DFT results

Fe4TiMg in F-43m, no. 216
functional: r2SCAN
remark: doubtful
unit-cell edge length a: 6.889 Å

GaTa2C MAX phase, Ir_Ta, 1 out of 16
functional: PBEsol
unit-cell edge length a: 3.104 Å
length of lattice vector c: 13.35 Å
⟨dNN⟩ (dopant site, 3-fold coordination): 2.223 Å
relative variation of the volume per atom: -0.569 %

NbRhCo4 in F-43m, Cu substituting for Co, 1 in 16
functional: r2SCAN
unit-cell edge length a: 6.675 Å
⟨dNN⟩ (dopant site, 6-fold coordination): 2.385 Å
relative variation of the volume per atom: 0.075 %

Ru2B3 in P63/mmc, Nb substituting for Ru, 1 in 16
functional: r2SCAN
unit-cell edge length a: 2.906 Å
length of lattice vector c: 12.92 Å
⟨dNN⟩ (dopant site, 7-fold coordination): 2.259 Å
relative variation of the volume per atom: 0.979 %

ordered Ta0.8Nb0.2C in I4/m, no. 87
functional: r2SCAN
unit-cell edge length a: 7.059 Å
length of lattice vector c: 4.470 Å
calculated density: 13.07 g/cm^3
mean distance to the closest neighbouring atom: 2.223 Å
min. internuclear distance: 2.220 Å

NiCo3As3S5 in R3, no. 146, Zn_Co, 1 out of 6
functional: r2SCAN
unit-cell edge length a: 7.949 Å
length of lattice vector c: 9.757 Å
⟨dNN⟩ (dopant site, 6-fold coordination): 2.484 Å
relative variation of the volume per atom: 3.639 %

CrIrCo2 in Cmcm, Cu substituting for Co, 1 in 16
functional: PBEsol
unit-cell edge length a: 5.101 Å
lattice constant b: 8.790 Å
length of lattice vector c: 4.028 Å
⟨dNN⟩ (dopant site, 12-fold coordination): 2.533 Å
relative variation of the volume per atom: 0.484 %

PoI4 in C2/c, Sb substituting for Po, 1 in 8
functional: r²SCAN+D3(BJ)
unit-cell edge length a: 13.68 Å
lattice constant b: 8.559 Å
length of lattice vector c: 7.396 Å
⟨dNN⟩ (dopant site, 6-fold coordination): 2.998 Å
relative variation of the volume per atom: -0.816 %

Mg2Zn6S2Te5I in Cm, middle pair
functional: r2SCAN
unit-cell edge length a: 14.96 Å
lattice constant b: 17.17 Å
length of lattice vector c: 8.574 Å
shortest I–I distance: 5.773 Å

Lu2Te3 in R-3, no. 148, Sc_Lu (site 2 of 3), 1 out of 12
functional: r2SCAN
unit-cell edge length a: 7.410 Å
length of lattice vector c: 21.22 Å
⟨dNN⟩ (dopant site, 6-fold coordination): 2.951 Å
relative variation of the volume per atom: -0.867 %

ordered VMoGe1.5Si2.5 in Amm2, no. 38, Fe_V (next to 3 Ge and 7 Si), 1 out of 6
functional: r2SCAN
unit-cell edge length a: 9.079 Å
lattice constant b: 4.543 Å
length of lattice vector c: 7.883 Å
⟨dNN⟩ (dopant site, 10-fold coordination): 2.619 Å
relative variation of the volume per atom: -0.757 %

SnHgCuAgTe4 in I-4, no. 82
functional: r2SCAN
unit-cell edge length a: 6.404 Å
length of lattice vector c: 12.51 Å

TaWGe in P-62m
functional: r2SCAN
unit-cell edge length a: 7.052 Å
length of lattice vector c: 3.328 Å
calculated density: 15.21 g/cm^3
mean distance to the closest neighbouring atom: 2.601 Å
min. internuclear distance: 2.491 Å

InBi2S4Cl in C2/m, no. 12
functional: r2SCAN
unit-cell edge length a: 12.53 Å
lattice constant b: 3.916 Å
length of lattice vector c: 8.852 Å

ReTl2Br6 in C2/m, no. 12, Te_Br (site 1 of 2), 1 out of 24
functional: r²SCAN+rVV10
remark: not the ground state
unit-cell edge length a: 12.49 Å
lattice constant b: 7.210 Å
length of lattice vector c: 6.079 Å
mean dopant–nearest-neighbour distance: 2.540 Å
relative variation of the volume per atom: 0.108 %

Al2CuSe3I in Cm, no. 8
functional: r2SCAN
unit-cell edge length a: 13.19 Å
lattice constant b: 3.898 Å
length of lattice vector c: 7.006 Å
calculated density: 4.497 g/cm^3
mean distance to the closest neighbouring atom: 2.420 Å
conventional unit cell angle β: 99.29 degrees

Al3Cu2RhZr3 in P-62m, no. 189, Ga_Al, 11.1% Ga substitution
functional: r2SCAN
unit-cell edge length a: 6.559 Å
length of lattice vector c: 4.047 Å
⟨dNN⟩ (dopant site, 12-fold coordination): 2.861 Å
relative variation of the volume per atom: -0.186 %

Ti4La3SrO12 in Pmm2, no. 25
functional: r2SCAN
unit-cell edge length a: 5.553 Å
lattice constant b: 7.823 Å
length of lattice vector c: 5.595 Å

Al7Nb6 in R-3m, no. 166
functional: r2SCAN
unit-cell edge length a: 5.167 Å
length of lattice vector c: 27.44 Å

chalcopyrite AlCuSe2, Ag_Al, 1 out of 8
functional: r2SCAN
unit-cell edge length a: 5.584 Å
length of lattice vector c: 11.21 Å
⟨dNN⟩ (dopant site, 4-fold coordination): 2.569 Å
relative variation of the volume per atom: 1.046 %

Bi2La2Cs2S in I4/mmm, no. 139
functional: r2SCAN
unit-cell edge length a: 5.619 Å
length of lattice vector c: 19.62 Å
calculated density: 5.327 g/cm^3
mean distance to the closest neighbouring atom: 3.236 Å
mean nearest-neighbour (NN) distance of sulfur for a coordination number of 4: 2.809 Å

SnIn3 in P4/mmm, no. 123, Pb_Sn, 1 out of 8
functional: PBEsol
unit-cell edge length a: 4.779 Å
⟨dNN⟩ (dopant site, 12-fold coordination): 3.356 Å
relative variation of the volume per atom: 0.507 %

Al4NiLa2Ge2 in I4/mmm, no. 139, Y_La, 1 out of 8
functional: r2SCAN
unit-cell edge length a: 4.247 Å
length of lattice vector c: 19.90 Å
⟨dNN⟩ (dopant site, 9-fold coordination): 3.079 Å
relative variation of the volume per atom: -1.168 %

L12 Fe3Ge, In_Fe, 1 out of 24
functional: PBEsol
unit-cell edge length a: 3.609 Å
⟨dNN⟩ (dopant site, 12-fold coordination): 2.648 Å
relative variation of the volume per atom: 2.103 %

Cu11NiPt4 in Fmmm, no. 69, Mg_Cu (site 5 of 5), 1 out of 22
functional: r2SCAN
unit-cell edge length a: 7.389 Å
lattice constant b: 7.364 Å
length of lattice vector c: 14.77 Å
⟨dNN⟩ (dopant site, 12-fold coordination): 2.651 Å
relative variation of the volume per atom: 1.045 %

Y3AlO6 in R-3
functional: r2SCAN
unit-cell edge length a: 9.248 Å
length of lattice vector c: 10.57 Å

antiperovskite InSc3N in Pm-3m, no. 221, Li_In, 1 out of 8
functional: r2SCAN
unit-cell edge length a: 4.465 Å
⟨dNN⟩ (dopant site, 12-fold coordination): 3.145 Å
relative variation of the volume per atom: 0.124 %

Cu2ZnSnSe3Te in Cm, As substituting for Te, 1 in 4
functional: r2SCAN
unit-cell edge length a: 8.195 Å
lattice constant b: 8.096 Å
length of lattice vector c: 7.092 Å
⟨dNN⟩ (dopant site, 4-fold coordination): 2.421 Å
relative variation of the volume per atom: -1.562 %

MgV2O4 in R3m, Au substituting for Mg (4-fold site), 1 in 4
functional: r2SCAN
unit-cell edge length a: 5.882 Å
length of lattice vector c: 15.12 Å
⟨dNN⟩ (dopant site, 4-fold coordination): 2.200 Å
relative variation of the volume per atom: 2.558 %

RhScGe in P-62m, no. 189
functional: r2SCAN
unit-cell edge length a: 6.663 Å
length of lattice vector c: 3.840 Å
calculated density: 7.440 g/cm^3
mean distance to the closest neighbouring atom: 2.613 Å
mean nearest-neighbour (NN) distance of rhodium for a coordination number of 12: 2.842 Å
lab value: a = 6.672, c = 3.794 Å

paramontroseite VO2, Nb_V, 1 out of 8
functional: r2SCAN
unit-cell edge length a: 9.356 Å
lattice constant b: 2.883 Å
length of lattice vector c: 4.841 Å
⟨dNN⟩ (dopant site, 6-fold coordination): 1.997 Å
relative variation of the volume per atom: 3.116 %

NiPd3Co2Fe6 in P4mm, no. 99, Cu_Co (site 2 of 2), 12.5% Cu substitution
functional: PBEsol
unit-cell edge length a: 2.652 Å
length of lattice vector c: 20.65 Å
⟨dNN⟩ (dopant site, 13-fold coordination): 2.570 Å
relative variation of the volume per atom: -0.017 %